Formula	Space group	Theory	Volume per atom [A^3/atom]	experiment
CrB4	#71	WC	7.3	volume 7.45 Å³/atom (diffraction)